DFT results

We ran r²SCAN on β-Y₂Si₂O₇ (space group #12) ((100) plane strained biaxially by +0.75%) and found that its volume per atom is 13.1 A^3/atom. In the lab, unstrained Y2Si2O7 (C2/m) shows a volume of 12.92 Å³/atom (280 K, diffraction).
We ran GGA-PBEsol on hexagonal ZnSe (uniaxial [11̄00] strain of +2%) and found that its volume per atom is 22.5 A^3/atom. In experiments on unstrained ZnSe (P63mc), the volume is 22.39 Å³/atom (diffraction).
We ran r²SCAN on ZrTiPt₂Cu₂In₂ (space group #115) and found that its volume per atom is 16.5 A^3/atom.
We ran r²SCAN+SOC on Ti₄Pt (space group #166) and found that its volume per atom is 16.0 A^3/atom.
We ran GGA-PBEsol on KLi₂P (space group #166) and found that its volume per atom is 21.5 A^3/atom.
When Zn₆HfO₈ (space group #225) is calculated with SevenNet-l3i5 (machine-learned potential), the volume per atom is 11.2 A^3/atom.
When Sc₂Se₃ (space group #62) is calculated with HSE, the volume per atom is 21.4 A^3/atom.
When Cu2CdGeSeTe3 (space group Cm) (-0.75% biaxial strain in the (001) plane) is calculated with SG4, the volume per atom is 26.3 A^3/atom.